CdAu$_{2}$F$_{8}$ (space group P422) was studied in r2SCAN, where its calculated band gap equals 2.12 eV.
CsMnF$_{4}$ (space group Pmma) was studied in r2SCAN+U, where its calculated band gap equals 1.27 eV.
Within HSE06, TlMn$_{3}$O$_{6}$ (space group C2/m) is found to have a calculated band gap of 1.81 eV.
kaolinite (Al$_{2}$Si$_{2}$O$_{5}$(OH)$_{4}$) was studied in HSE06, where its calculated band gap equals 7.08 eV.
Within r2SCAN, NaFePO$_{4}$ (space group Pnma) is found to have a calculated band gap of 1.17 eV.
Within HSE06, Cu$_{3}$PtTe$_{2}$I$_{3}$ (space group P-3m1) is found to have a calculated band gap of 0.00 eV.
Within DD-r2SCANH with spin-orbit coupling, K$_{2}$Zn$_{3}$SiAs$_{4}$ (space group C222) is found to have a calculated band gap of 1.14 eV.
Within r2SCAN+U, K$_{3}$CoF$_{6}$ (space group I4/m) is found to have a calculated band gap of 2.65 eV.
Within HSE06, In2TiBr6 (space group Fm-3m) is found to have a calculated band gap of 2.05 eV.
Ba$_{2}$Sn$_{2}$TeSe$_{3}$ (space group Pc) was studied in HSE06+D3, where its calculated band gap equals 1.80 eV.
BaSiOS$_{2}$ (space group P2$_{1}$2$_{1}$2$_{1}$) was studied in HSE06, where its calculated band gap equals 4.74 eV.
Measurements on ZrNCl (R-3m) find a band gap of 3.0 eV. ZrNCl (space group P3m1) was studied in r2SCAN+D4, where its calculated band gap equals 3.38 eV.
Within HSE06, ZnHfF$_{6}$ (space group R-3) is found to have a calculated band gap of 8.68 eV.
Within HSE06, Na$_{3}$Li(SO$_{4}$)$_{2}$ (space group P-4) is found to have a calculated band gap of 6.88 eV.
NbTc (space group Pm-3m) was studied in r2SCAN, where its calculated band gap equals 0.00 eV.
AcI3 (space group P63/m) was studied in HSE06, where its calculated band gap equals 3.75 eV.
CsAlI$_{4}$ (space group I4$_{1}$/a) was studied in HSE06, where its calculated band gap equals 4.21 eV.
Within r2SCAN+U+rVV10, orthorhombic MnCrBr₄ (space group P2₁2₁2) is found to have a calculated band gap of 1.48 eV.
MgZrNiZn (space group F-43m) was studied in r2SCAN+rVV10, where its calculated band gap equals 0.00 eV.
Within DD-r2SCANH with spin-orbit coupling, Hf4Ta2O13 (space group P-1) is found to have a calculated band gap of 5.66 eV.
CaCuAlN$_{2}$ (space group P2/m) was studied in r2SCANh, where its calculated band gap equals 1.53 eV.
Within PBE, Rb$_{2}$ThO$_{3}$ (space group C2/m) is found to have a calculated band gap of 3.30 eV.
Within r2SCAN+D3, HfCl2 (space group Pnma) is found to have a calculated band gap of 0.89 eV.
Within PBE, Cr$_{3}$Se$_{4}$ (space group C2/m) is found to have a calculated band gap of 0.00 eV.